| Compound | Symmetry | Method | Remark | E_f [eV/atom] | expt. |
|---|---|---|---|---|---|
| Ni-Mn-Ga compound Ni2MnGa | Fm-3m | GGA-PBE | - | -0.28 | formation enthalpy -119.2 kJ/mol (298 K, direct reaction calorimetry) |
| Ba6GeSnO2 | P4/mmm | DFT-LDA | - | -1.51 | - |
| ordered Mg0.5Zn0.5SnSb2 | I-4 | GGA-PBEsol | - | -0.05 | - |
| Zr-Nb-Mo-Co compound ZrNb2Mo3Co7 | R3m | GGA-PBEsol | - | -0.16 | - |
| mercury gallium telluride HgGaTe2 | P-6m2 | PET-OMat-S (machine-learned potential) | doubtful: it includes the strain energy of another functional's geometry | -0.10 | - |
| MnCr2Se2O10 | C2/m | PBE+U | - | -1.46 | - |
| copper beryllium chloride CuBeCl4 | P-4m2 | PBE+D3 | doubtful: it includes the strain energy of another functional's geometry | -0.95 | - |
| ScZrMnCo | P4mm | PET-OMat-S (machine-learned potential) | - | -0.18 | - |